First-principles data

compound  space group  functional  result  experimental value
tetragonal calcium gold germanide CaAu2Ge2  I4/mmm  r2SCAN  small-sphere absorption in water over the 400–700 nm range 23 μm²/μm³; small-sphere absorption in water over the 700–1350 nm range 6.0 μm²/μm³  -
C30H30Gd2N2O16  P-1  r2SCAN+rVV10  paramagnetic Curie–Weiss temperature 0.15 K  -
orthorhombic chromium tin fluoride CrSnF5  Immm  r2SCAN+U  shortest Cr–F bond length 1.89 Å; shortest Sn–F bond length 2.29 Å  -
orthorhombic lanthanum zinc aluminum silicide LaZn2AlSi  Imm2  r2SCAN  n(La 5d) per atom summed over filled states 2.6; La 5d-band center vs. EF (occupied states) -2.76 eV; n(La 4f) per atom summed over filled states 0.2; La 4f-band center vs. EF (occupied states) -1.92 eV; n(Zn 3d) per atom summed over filled states 9.9; Zn 3d-band center vs. EF (occupied states) -7.97 eV  -
monoclinic chromium fluoride Cr2F5  C2/c  r2SCAN+U  paramagnetic Curie–Weiss temperature -12 K  Curie-Weiss temperature -95 K (from the magnetic susceptibility)
tetragonal C16H4AgCl4N8  I41/a  r2SCAN+rVV10  plasma energy ħω_p 0.86 eV; root mean square (RMS) electron velocity on the Fermi surface 1.59 ×10⁵ m/s; interconnect figure of merit ρλ 114 ×10⁻¹⁶ Ω m²; minimum plasma frequency 0.36 eV; plasma frequency along the direction where it is highest 1.40 eV; ρλ along the most favorable axis 45.1 ×10⁻¹⁶ Ω m²  -
tetragonal intermetallic LaYIn  I4mm  r2SCAN  total magnetic moment per atom 0.0 μB/atom  -
tetragonal intermetallic ScNiGa5  P4/mmm  r2SCAN  shortest Ni–Ga bond length 2.45 Å; dNN(Ga–Ga) 2.61 Å; shortest Sc–Ga bond length 2.84 Å  -
orthorhombic intermetallic TaFeCoNi  Pmmm  r2SCAN  magnetic moment at the Ta site -0.40 μB; magnetic moment at the Fe site 2.07 μB; magnetic moment at the Co site 0.70 μB; magnetic moment at the Ni site -0.05 μB  -
tetragonal intermetallic CoNi12Ga3  P4/mmm  r2SCAN with spin–orbit coupling  Co orbital moment for magnetization along the c axis 0.072 μB; local orbital moment on Co for spin quantisation along the a axis 0.075 μB  -
hexagonal intermetallic BaAg3Ga2  P6/mmm  r2SCAN  n(Ba 5p) per atom summed over filled states 6.0; Ba 5p-band center vs. EF (occupied states) -13.97 eV; n(Ag 4d) per atom summed over filled states 9.8; Ag 4d-band center vs. EF (occupied states) -5.14 eV; n(Ga 4s) per atom summed over filled states 1.5; Ga 4s-band center vs. EF (occupied states) -6.21 eV  -
monoclinic C14H10Cl4Fe2N8  P21/c  r2SCAN+rVV10  effective mass of holes in the c direction 9.5 mₑ  -
monoclinic LiFe2P3O10  P21/m  r2SCAN+U  formation energy per atom -2.3 eV per atom  -
C8H6ClNO4  P-1  r2SCAN+rVV10 shifted to the HSE06 gap  photon energy hν at the 1 per micron onset of direct absorption 4.08 eV; computed energy difference ΔE (absorption onset minus band gap) 0.09 eV; photon energy hν at the 10 per micron onset of direct absorption 4.14 eV; direct optical absorption coefficient α at λ = 589 nm 0.00 per μm; theoretical maximum power conversion efficiency of a 0.5 μm thick solar cell from direct absorption 0.0 %  -
rhombohedral VHSeS  R3m  r2SCAN+rVV10 shifted to the HSE06 gap  refractive index perpendicular to the c axis at 589 nm 4.45; refractive index n in the crystallographic c direction at λ = 589 nm 3.56  -
tetragonal uranium palladium germanide UPd2Ge2  I4/mmm  r2SCAN  cell volume per atom 19 Å³ per atom  -
tetragonal Ba4SiP4  P42/nmc  r2SCAN+rVV10 shifted to the HSE06 gap  long-wavelength limit of the optical refractive index n∞ 2.85; electronic contribution to the dielectric constant 8.12; RI at 589 nm 3.15; long-wavelength Δn 0.042; refractive-index anisotropy at 589 nm 0.148; photon energy hν at the 1 per micron onset of direct absorption 1.50 eV  -
monoclinic intermetallic Ba2MgZn2  C2/c  r2SCAN  n(Ba 5p) per atom summed over filled states 6.0; Ba 5p-band center vs. EF (occupied states) -14.17 eV; n(Zn 3d) per atom summed over filled states 10; Zn 3d-band center vs. EF (occupied states) -7.29 eV  -
tetragonal intermetallic Fe2RuIr9  P4/mmm  r2SCAN  computed SOC-corrected band gap 0.00 eV  -
C6H20Cl4N4  C2/m  r2SCAN+rVV10  n(Cl 3p) per atom summed over filled states 5.7; normalized first moment of the occupied Cl 3p projected density of states about the VBM -0.86 eV  -
monoclinic NaYbNiWO6  P21  r2SCAN+U  cell volume per atom 11 Å³ per atom  volume 11.19 Å³/atom (300 K, diffraction)
Pr2Co6Al19  C2/m  r2SCAN  plasma energy ħω_p 2.18 eV; root mean square (RMS) electron velocity on the Fermi surface 3.35 ×10⁵ m/s; interconnect figure of merit ρλ 38.2 ×10⁻¹⁶ Ω m²; minimum plasma frequency 1.20 eV; plasma frequency along the direction where it is highest 3.15 eV; ρλ along the most favorable axis 20.9 ×10⁻¹⁶ Ω m²  -
monoclinic rubidium uranium zirconium sulfide Rb2U2ZrS6  C2/m  r2SCAN+rVV10  magnetic moment at the U site 2.39 μB; magnetic moment at the Zr site 0.25 μB  -
CaYMgAg  P4mm  r2SCAN  cell volume per atom 27 Å³ per atom  -